First-principles data

Experimentally, ZrOS (P213) has a volume of 15.40 Å³/atom (diffraction). According to r2SCAN meta-GGA, ZrOS in R-3m has a volume of 17 Å³ per atom.
At the HSE06+D3 level, Sc2Se2BrCl in Pmm2 shows a volume of 25 Å³ per atom.
According to r2SCAN meta-GGA, Ce2RuN4 in I4/mmm, #139 has a volume of 14 Å³ per atom.
At the r2SCAN+rVV10 level, AgTaNbS4 in P3m1 shows a volume of 19 Å³ per atom.
At the r2SCAN meta-GGA level, ThPt2Si2 in P4/nmm, #129 shows a volume of 18 Å³ per atom.
According to r2SCAN+rVV10, K2Ge3O7 in C2/c has a volume of 12 Å³ per atom.
According to DFT (PBEsol), RbTaOCl4 in P4, #75 has a volume of 26 Å³ per atom.
At the r2SCAN+rVV10 level, Li4ZnSb2 in R3m, #160 shows a volume of 19 Å³ per atom.
According to r2SCAN meta-GGA, Li4Mg2AlSi in R-3m, #166 has a volume of 17 Å³ per atom.
At the r2SCAN+rVV10 level, K2GaAlTe4 in P4_2/mcm, #132 shows a volume of 32 Å³ per atom.
Experiment gives HoN (Fm-3m) a volume of 14.44 Å³/atom (diffraction). At the r2SCAN meta-GGA level, rock-salt HoN shows a volume of 14 Å³ per atom.
As measured, PoO2 (Fm-3m) has a volume of 15.33 Å³/atom (diffraction). According to r2SCAN+D4, PoO2 in Fm-3m, #225 has a volume of 13 Å³ per atom.
At the r2SCAN meta-GGA level, AgPbScS3 in Imm2, #44 shows a volume of 23 Å³ per atom.
According to r2SCAN meta-GGA, LiPtH2 in I4_1/amd, #141 has a volume of 8 Å³ per atom.
In the lab, LiNbS2 (P63/mmc) shows a volume of 15.49 Å³/atom (diffraction). According to r2SCAN+rVV10, 2H-LiNbS2 in P6_3/mmc, #194 has a volume of 16 Å³ per atom.
According to r2SCAN+rVV10, Sr2CaSi3P6 in I-42d, #122 has a volume of 22 Å³ per atom.